Q: What does PBEsol give for Cu₆Pt₅Pd₂NiCo₂ (space group #1)?
A: The energy of formation is -0.01 eV/atom.

Task: estimate the rMS-RPBEl result for the (010) surface of ScYGe₂ (space group #26) (16.7 Å film) (remark: doubtful: it includes the strain energy of another functional's geometry).
Answer: surface energy 1.44 J/m2

Task: estimate the PBEsol result for the point defect Si_As (site 3 of 3) in Al₅BN₃As₃ (space group #156) (1 in 12).
Answer: density of states within about 0.4 eV of the Fermi level 0.164 states/eV per atom

Q: What does PET-OMat-S (machine-learned potential) give for InZnMg₃ (space group #12)?
A: The energy of formation is -0.06 eV/atom.

Task: estimate the r²SCAN+D3(BJ) result for Ta₆S₁₁Br (space group #157) (middle pair) (remark: doubtful: the cells may differ in a second way, such as a distortion that only some of them made, so their differences needn't come from the stated change).
Answer: interaction energy of the pair (negative for attraction) -0.272 eV

Q: What does PBEsol give for a slab model of the (100) surface of Ta₂Zr₃C₅ (about 14 Å thick ({211} on the underlying cubic axes), with Cr for the outermost Ta)?
A: The calculated band gap is 0.00 eV.

Task: estimate the r2SCAN result for the point defect S_O in 3R-copper aluminum dioxide (1 in 14).
Answer: lattice constant a 2.891 Å, lattice constant c 17.28 Å, mean distance from the doped site to its 4 nearest neighbours 2.174 Å and change in volume per atom 5.308 %

Q: What does r2SCAN give for the point defect N_C (next to 3 Mo and 1 Ta) in MoTaSiC₃ (space group #156) (1 in 12) (remark: doubtful: the average over energy may be far from the value at the Fermi level itself, and can even change the other way)?
A: The density of states within about 0.4 eV of the Fermi level is 0.396 states/eV per atom.

Task: estimate the LDA result for the (101) surface of BaMg (space group P4/mmm) (12.1 Å film).
Answer: density of states within about 0.2 eV of the Fermi level 0.857 states/eV per atom

Task: estimate the PBEsol result for the neutral point defect Vac_O in MgAs₂O₆ (space group #162) (27-atom cell, from the pure elements).
Answer: defect formation energy 3.86 eV

Q: What does r2SCAN give for the neutral point defect Ge_Sn (next to 4 Ge) in SnSiGe₂ (space group #38) (32-atom cell)?
A: The mean outward shift of the defect site's first shell of neighbours is -0.122 Å and the largest shift of a host atom is 0.133 Å.

Task: estimate the HSE06 result for the neutral point defect Bᵢ in Rh₆Mn₂B (space group #225) (36-atom cell).
Answer: density of states within about 0.4 eV of the Fermi level 0.505 states/eV per atom and spin polarisation near the Fermi level 7.44 %

Q: What does PBEsol give for Ni₄CoFe₂ (space group #160)?
A: The net moment is 1.27 μB/atom.

Task: estimate the r²SCAN+D3(BJ) result for Zr₂HfO (space group #52).
Answer: density of states within about 0.4 eV of the Fermi level 0.490 states/eV per atom

Task: estimate the LDA result for a neutral Ca vacancy in CaB2SnO6 (space group R-3) (40-atom cell, from the pure elements) (remark: doubtful: it includes the strain energy of another functional's geometry).
Answer: defect formation energy 12.02 eV

Q: What does MGGAC give for the point defect Sr_Ca in a sheet of CaHI (calcium hydride iodide) (12.5% Sr)?
A: The calculated widest gap near the Fermi level is 4.879 eV and the calculated gap between filled and empty levels is 4.879 eV.

Q: What does PBEsol give for the (010) surface of Au2GaTe3 (space group Cc) (6.6 Å film)?
A: The surface energy is 0.32 J/m2.

Q: What does OFR2 give for Au₂SrGe₂ (space group #129) (remark: doubtful: it includes the strain energy of another functional's geometry)?
A: The energy of formation is -0.51 eV/atom.

Task: estimate the WC result for the (112̄0) surface of Cu₃NiSr₂Si₂ (space group #156) (8.1 Å film) (remark: doubtful: it includes the strain energy of another functional's geometry).
Answer: surface energy 1.37 J/m2

Task: estimate the DD-RSH-CAM result for a neutral Zn vacancy (site 1 of 2) in Mg3Zn4O7 (space group C2/m) (42-atom cell).
Answer: calculated widest gap near the Fermi level 3.385 eV, calculated gap between filled and empty levels 1.873 eV, net spin moment of the cell 2 μB and largest spin moment on one atom 0.694 μB

Task: estimate the PET-OMat-S (machine-learned potential) result for the neutral point defect Ti_Al (site 2 of 3) in Al₅CuTi₆ (space group #65) (36-atom cell, from the pure elements).
Answer: defect formation energy 1.08 eV

When undoped GeO2 (rutile, P42/mnm) is measured, the band gap is 4.68 eV (10 K, optical absorption).
Q: What does DD-PBE0 give for the point defect Be_Ge in α-cristobalite germanium(IV) oxide (1 in 8) (remark: doubtful)?
A: The calculated widest gap near the Fermi level is 2.922 eV.

Q: What does r2SCAN give for In₂B₂As₃Sb (space group #1)?
A: The reflectance at 589 nm is 38.87 %, the refractive index at 589 nm is 4.128, the extinction coefficient at 589 nm is 0.846, the refractive index at 193 nm is 1.247 and the extinction coefficient at 193 nm is 2.560.

Q: What does HSE12 give for CuGaInO₄ (space group #8)?
A: The net moment is 0.14 μB/atom.